{"formula": "TiHfBN", "sg": "R3m", "case": "Se dopant on a B site, 25% Se doping", "xc": "PBE", "lattice constant a [Å]": 3.290, "lattice constant c [Å]": 15.98, "mean distance from the doped site to its 6 nearest neighbours [Å]": 2.487, "change in volume per atom [%]": 6.597}
{"formula": "Ga2SeS", "sg": "R3m", "case": "As substituting for S (site 1 of 2), 1 in 8", "xc": "r2SCAN+D3(BJ)", "lattice constant a [Å]": 3.699, "lattice constant c [Å]": 46.33, "mean distance from the doped site to its 3 nearest neighbours [Å]": 2.391, "change in volume per atom [%]": -0.324}
{"formula": "Al2NiCo", "sg": "C2/m", "case": "at a (001) biaxial strain of +0.5%", "xc": "PBEsol", "lattice constant a [Å]": 5.731, "lattice constant b [Å]": 11.54, "lattice constant c [Å]": 2.796}
{"formula": "InGa3AsPSb2", "sg": "Cm", "xc": "PBEsol", "lattice constant a [Å]": 13.93, "lattice constant b [Å]": 4.197, "lattice constant c [Å]": 7.264, "density [g/cm³]": 5.343, "mean distance to the nearest neighbour [Å]": 2.484, "β of the conventional cell [°]": 99.89}
{"formula": "MoWN2", "sg": "Pmn21", "case": "O dopant on a N site (next to 5 Mo and 1 W), 12.5% O doping", "xc": "PBEsol", "lattice constant a [Å]": 2.829, "lattice constant b [Å]": 11.50, "lattice constant c [Å]": 4.912, "mean distance from the doped site to its 6 nearest neighbours [Å]": 2.234, "change in volume per atom [%]": 0.655}
{"formula": "TaGeSi", "sg": "P3212", "xc": "PBEsol", "lattice constant a [Å]": 4.853, "lattice constant c [Å]": 6.644, "density [g/cm³]": 10.35, "mean distance to the nearest neighbour [Å]": 2.608, "shortest distance between two atoms [Å]": 2.598}
{"formula": "MoNaSO", "sg": "R3m", "xc": "PBEsol", "lattice constant a [Å]": 3.055, "lattice constant c [Å]": 19.88, "density [g/cm³]": 5.178, "mean distance to the nearest neighbour [Å]": 2.268, "shortest distance between two atoms [Å]": 2.212}
{"formula": "Sn2Si3Ge5", "sg": "C2", "xc": "r2SCAN", "lattice constant a [Å]": 12.84, "lattice constant b [Å]": 5.770, "lattice constant c [Å]": 9.086, "density [g/cm³]": 4.755, "mean distance to the nearest neighbour [Å]": 2.450, "β of the conventional cell [°]": 134.7}
{"formula": "B3N2P", "sg": "Cm", "case": "C dopant on a N site (site 1 of 4), substituted fraction x = 1/12", "xc": "PBEsol", "lattice constant a [Å]": 10.17, "lattice constant b [Å]": 2.740, "lattice constant c [Å]": 6.809, "mean distance from the doped site to its 4 nearest neighbours [Å]": 1.621, "change in volume per atom [%]": 0.028}
{"formula": "layered perovskite dipotassium nickel tetrafluoride", "xc": "PBE", "lattice constant a [Å]": 4.065, "lattice constant c [Å]": 13.23, "expt.": "a = 4.008, c = 13.064 Å (powder, 298 K, X-ray diffraction)"}
{"formula": "CaCu5", "sg": "P6/mmm", "xc": "PBEsol", "lattice constant a [Å]": 5.017, "lattice constant c [Å]": 3.982, "expt.": "a = 5.082, c = 4.078 Å (CaCu5 type)"}
{"formula": "SnCdTe3", "sg": "R3m", "xc": "r2SCAN", "lattice constant a [Å]": 4.344, "lattice constant c [Å]": 28.09}
{"formula": "Ga5AlN6", "sg": "Cm", "case": "Si substituting for Ga (site 3 of 5), 1 in 15", "xc": "PBE", "lattice constant a [Å]": 11.82, "lattice constant b [Å]": 3.200, "lattice constant c [Å]": 7.610, "mean distance from the doped site to its 4 nearest neighbours [Å]": 1.794, "change in volume per atom [%]": -0.015}
{"formula": "ZnSrPF", "sg": "P4/nmm", "xc": "PBEsol", "lattice constant a [Å]": 3.986, "lattice constant c [Å]": 8.913, "expt.": "a = 4.032, c = 9.011 Å (diffraction)"}
{"formula": "Fe2Co", "sg": "Fmmm", "xc": "PBEsol", "lattice constant a [Å]": 2.791, "lattice constant b [Å]": 3.970, "lattice constant c [Å]": 11.88, "density [g/cm³]": 8.608, "mean distance to the nearest neighbour [Å]": 2.416, "shortest distance between two atoms [Å]": 2.416}
{"formula": "chalcopyrite lithium indium ditelluride", "sg": "I-42d", "xc": "PBEsol", "lattice constant a [Å]": 6.415, "lattice constant c [Å]": 12.60, "expt.": "a = 6.398, c = 12.46 Å"}
{"formula": "tetragonal WSi2", "sg": "I4/mmm", "case": "In substituting for Si, 1 in 18", "xc": "PBE", "lattice constant a [Å]": 3.248, "lattice constant c [Å]": 7.964, "mean distance from the doped site to its 10 nearest neighbours [Å]": 2.718, "change in volume per atom [%]": 2.531}
{"formula": "BiBa2SbO4Cl2", "sg": "Amm2", "xc": "PBE", "lattice constant a [Å]": 5.686, "lattice constant b [Å]": 5.933, "lattice constant c [Å]": 13.25}
{"formula": "ZnNa2Br4", "sg": "Pnma", "xc": "PBEsol", "lattice constant a [Å]": 14.43, "lattice constant b [Å]": 8.525, "lattice constant c [Å]": 6.699, "expt.": "a = 14.463, b = 8.53, c = 6.766 Å (diffraction, on the paper's own axes)"}
{"formula": "CuAgLu2S4", "sg": "Pm", "xc": "PBEsol", "lattice constant a [Å]": 6.175, "lattice constant b [Å]": 3.864, "lattice constant c [Å]": 6.715, "density [g/cm³]": 6.732, "mean distance to the nearest neighbour [Å]": 2.406, "mean distance from Cu to its 4 nearest neighbours [Å]": 2.318}
{"formula": "Mo2WTa2", "sg": "Fmmm", "xc": "PBEsol", "lattice constant a [Å]": 3.166, "lattice constant b [Å]": 4.565, "lattice constant c [Å]": 22.43, "density [g/cm³]": 15.11, "mean distance to the nearest neighbour [Å]": 2.711, "shortest distance between two atoms [Å]": 2.684}
{"formula": "PbZrBa2O6", "sg": "Fm-3m", "case": "Sr dopant on a Ba site, substituted fraction x = 1/8", "xc": "PBEsol", "lattice constant a [Å]": 8.452, "mean distance from the doped site to its 12 nearest neighbours [Å]": 2.960, "change in volume per atom [%]": -0.491}
{"formula": "ZnAl", "sg": "P-6m2", "case": "Sn dopant on an Al site, substituted fraction x = 1/18", "xc": "PBEsol", "lattice constant a [Å]": 2.816, "lattice constant c [Å]": 4.592, "mean distance from the doped site to its 12 nearest neighbours [Å]": 2.898, "change in volume per atom [%]": 2.044}
{"formula": "NbTaP2", "sg": "Pmm2", "case": "S dopant on a P site (next to 2 Nb and 4 Ta), 12.5% S doping", "xc": "PBEsol", "lattice constant a [Å]": 3.287, "lattice constant b [Å]": 3.299, "lattice constant c [Å]": 5.696, "mean distance from the doped site to its 6 nearest neighbours [Å]": 2.516, "change in volume per atom [%]": -0.436}
{"formula": "BaPtSi3", "sg": "I4mm", "case": "Ir substituting for Pt, 1 in 5", "xc": "PBEsol", "lattice constant a [Å]": 4.376, "lattice constant c [Å]": 9.984, "mean distance from the doped site to its 5 nearest neighbours [Å]": 2.407, "change in volume per atom [%]": -0.261}
{"formula": "Pd3Ru3Re2", "sg": "P-1", "case": "Fe dopant on a Ru site (next to 5 Pd, 3 Re and 4 Ru), substituted fraction x = 1/12", "xc": "PBE", "lattice constant a [Å]": 2.731, "lattice constant b [Å]": 4.768, "lattice constant c [Å]": 9.064, "mean distance from the doped site to its 12 nearest neighbours [Å]": 2.724, "change in volume per atom [%]": -0.377}
{"formula": "WMoSeTe3", "case": "ultrathin sheet", "xc": "PBEsol", "lattice constant a [Å]": 3.384, "lattice constant b [Å]": 6.099, "mean distance to the nearest neighbour [Å]": 2.666, "height between the outermost atoms [Å]": 4.141, "mean distance from W to its 8 nearest neighbours [Å]": 2.744, "mean distance from Mo to its 8 nearest neighbours [Å]": 2.717}
{"formula": "Li3PSe4", "sg": "I-42m", "xc": "PBE", "lattice constant a [Å]": 5.963, "lattice constant c [Å]": 10.60, "density [g/cm³]": 3.240, "mean distance to the nearest neighbour [Å]": 2.370, "shortest distance between two atoms [Å]": 2.239}
{"formula": "cuprite red copper oxide", "case": "N dopant on an O site, substituted fraction x = 1/8", "xc": "PBEsol", "lattice constant a [Å]": 4.216, "mean distance from the doped site to its 4 nearest neighbours [Å]": 1.789, "change in volume per atom [%]": -0.542}
{"formula": "cadmium monoxide (CdO)", "sg": "Fm-3m", "xc": "PBE", "lattice constant a [Å]": 4.783, "density [g/cm³]": 7.796, "mean distance to the nearest neighbour [Å]": 2.391, "shortest distance between two atoms [Å]": 2.391, "expt.": "a = 4.7 Å, density = 8.15 g/cm³ (293 K, crystalline)"}
{"formula": "CuAu-ordered AlInAs2", "case": "Sn dopant on an In site, 12.5% Sn doping", "xc": "PBEsol", "lattice constant a [Å]": 4.164, "lattice constant c [Å]": 5.912, "mean distance from the doped site to its 4 nearest neighbours [Å]": 2.672, "change in volume per atom [%]": 0.920}
{"formula": "Li2CsCl3", "sg": "Cmcm", "case": "Mn dopant on a Li site, substituted fraction x = 1/8", "xc": "PBEsol", "lattice constant a [Å]": 9.471, "lattice constant b [Å]": 11.86, "lattice constant c [Å]": 5.723, "mean distance from the doped site to its 4 nearest neighbours [Å]": 2.520, "change in volume per atom [%]": 2.437}